Simulation summary

CdPTe3 in C2/m, -2.25% uniaxial strain along [100] | PBE+D3(BJ) (remark: doubtful: the gap is so narrow that the bands may be inverted) | hole mass (harmonic mean over directions): 0.425 m_e
Sn2Co2Sm in P4/nmm | DFT (PBE) | volume: 19.7 Å³/atom
anti-CdI2-type silver oxide, +4.5% biaxial strain in the (0001) plane | r2SCAN meta-GGA | density of states within about 0.2 eV of the Fermi level: 0.520 states/eV per atom | mean Fermi velocity: 3.967 10⁵ m/s | energy relative to the unstrained cell: 8.681 meV/atom | mean in-plane stress, positive in tension: 2.216 GPa
BaYSiH in P-6m2 | revPBE (remark: doubtful) | density of states within about 0.2 eV of the Fermi level: 0.067 states/eV per atom
h-boron nitride in P63/mmc, +2.4% biaxial strain in the (0001) plane | rev-vdW-DF2 | strain normal to the (0001) plane: 0.383 %
3C-silicon carbide in F-43m | SevenNet-0 (machine-learned potential) | shear modulus (Hill average): 119.2 GPa | Young's modulus (Hill average): 299.6 GPa | elastic constant C11: 303.0 GPa | elastic constant C12: 156.9 GPa | elastic constant C44: 165.4 GPa | Poisson's ratio (Hill average): 0.257 [measured: shear modulus 168.3 GPa (β, cubic), Young's modulus 480 GPa (β, single crystal, whisker), C11 395 GPa (3C, single crystal), C12 142 GPa (zinc blende (3C, beta), quoted earlier experiment), C44 256 GPa (β, single crystal, 298 K), Poisson's ratio 0.16 (β, cubic, polycrystal, CVD material)]
SnLi2CSiO7 in P21/m | SevenNet-0 (machine-learned potential) | volume: 12.3 Å³/atom
SnGeBi4Te8, sheet | optB88-vdW (remark: doubtful) | electron affinity: 5.11 eV